## orthorhombic In2Ga3As2Bi3 [Imm2]
r2SCAN+rVV10 results
density of electronic states g(E) within roughly 0.2 eV on either side of the Fermi level: 0.069 states/eV per atom

## tetragonal ScAg2O4 [I4_1/a], +1% biaxial strain in the (001) plane
r²SCAN results
strain along the (001) plane normal: -0.821 %

## tetragonal Nb5WSi4 [P4/mmm]
PET-OMat-S (machine-learned potential) results
remark: without LO-TO splitting
maximum zone-center phonon frequency (no LO-TO splitting): 288 1/cm

## rhombohedral silver(I) cyanide (AgCN) [R3m], +0.5% biaxial strain in the (11-20) plane
GW (G0W0 from PBEsol) results
theoretical band gap Eg: 5.61 eV

## tetragonal HfTa3Cr4 [P4/mmm]
r²SCAN results
theoretical density: 12.88 g/cm^3
mean nearest-neighbor separation: 2.679 Å
unit-cell parameter a: 4.392 Å
lattice parameter c: 6.211 Å
average distance from the Cr site to its 8 nearest neighbors: 2.690 Å

## orthorhombic K2CuC2O6 [Fdd2], at 6 GPa
r²SCAN results
unit-cell parameter a: 10.84 Å
b-axis lattice constant: 17.84 Å
lattice parameter c: 5.531 Å
theoretical density: 3.250 g/cm^3
mean nearest-neighbor separation: 1.570 Å
min. O–1NN distance: 1.250 Å
experiment: K2CuC2O6 (Fdd2) at ambient pressure: density 2.79 g/cm³ (single crystal); K2CuC2O6 (Fdd2): a = 11.425, b = 17.658, c = 6.154 Å (diffraction, on the paper's own axes)

## tetragonal MnPt4Fe5 [P4/m]
optB88-vdW results
theoretical band gap Eg: 0.00 eV

## cubic Rb2MnFeC6N6 [Fm-3m]
PBEsol results
magnetic moment per atom: 0.06 μ_B/atom

## tetragonal Nb9AsO25 [P4/n], -3% uniaxial strain along [110]
PET-MAD-S 1.6 (machine-learned potential) results
E_strain: 7.568 meV/atom
uniaxial tensile stress (negative in compression): -5.789 GPa

## monoclinic trilithium niobate (Li3NbO4) [P2/c]
PBEsol results
Debye temperature derived from elastic moduli: 604.6 K

## tetragonal Pb4SSe2Te [I-42m]
HSE06 results
theoretical band gap Eg: 1.02 eV

## tetragonal K2MnFCl4 [P4/mmm]
OFR2 results
theoretical band gap Eg: 0.00 eV

## cubic ScCu4Cd [F-43m]
MACE-MPA-0 (machine-learned potential) results
B0: 109 GPa

## PrCuO3 [R-3c]
SevenNet-0 (machine-learned potential) results
formation energy from the elements: -1.98 eV/atom

## tetragonal RhNi2Cu2Al5 [P4mm], +0.5% biaxial strain in the (001) plane
r²SCAN results
volume: 12.6 Å³/atom

## monoclinic C7H3IN4 [P2_1]
HISS results
theoretical Eg^dir: 3.937 eV
reciprocal of the direction-averaged inverse hole effective mass: 1.630 m₀

## orthorhombic Co2InAg3Cu4 [Amm2]
SevenNet-l3i5 (machine-learned potential) results
remark: doubtful: it relaxed to a cell whose proportions differ from the given one's by over 8%
volume: 14.7 Å³/atom

## tetragonal RhPt2Cu4Ni [I4/mmm], -0.5% biaxial strain in the (001) plane
LDA results
density of electronic states g(E) within roughly 0.2 eV on either side of the Fermi level: 1.372 states/eV per atom

## trigonal ZnHgSSe [P3m1]
PBEsol results
remark: doubtful: the gap is so narrow that the bands may be inverted
reciprocal of the direction-averaged inverse hole effective mass: 0.104 m₀

## trigonal HfWSi2C4 [P3m1], P3m1 order with 30% unlike pairs
WC results
remark: doubtful: it includes the strain energy of another functional's geometry
formation energy from the elements: 0.14 eV/atom

## Cr2MoAu12 [I4/m]
PBEsol results
density of electronic states g(E) within roughly 0.4 eV on either side of the Fermi level: 0.615 states/eV per atom
spin polarization P close to the Fermi level: 48.24 %
largest atomic spin magnetic moment: 3.459 μB

## CaFeIrGe2 [I-4m2], -0.75% biaxial strain in the (100) plane
HISS results
theoretical band gap Eg: 0.00 eV

## VTe2 [P-3m1]
r2SCAN+rVV10 results
unit-cell parameter a: 3.706 Å
lattice parameter c: 6.526 Å
theoretical density: 6.550 g/cm^3
mean nearest-neighbor separation: 2.713 Å
min. NN distance for V: 2.713 Å
experiment: a = 3.689, c = 6.405 Å (CdI2 type)

## CS2 [P42/mnm], at 0.5 GPa
r2SCAN+D3(BJ) results
volume: 25.0 Å³/atom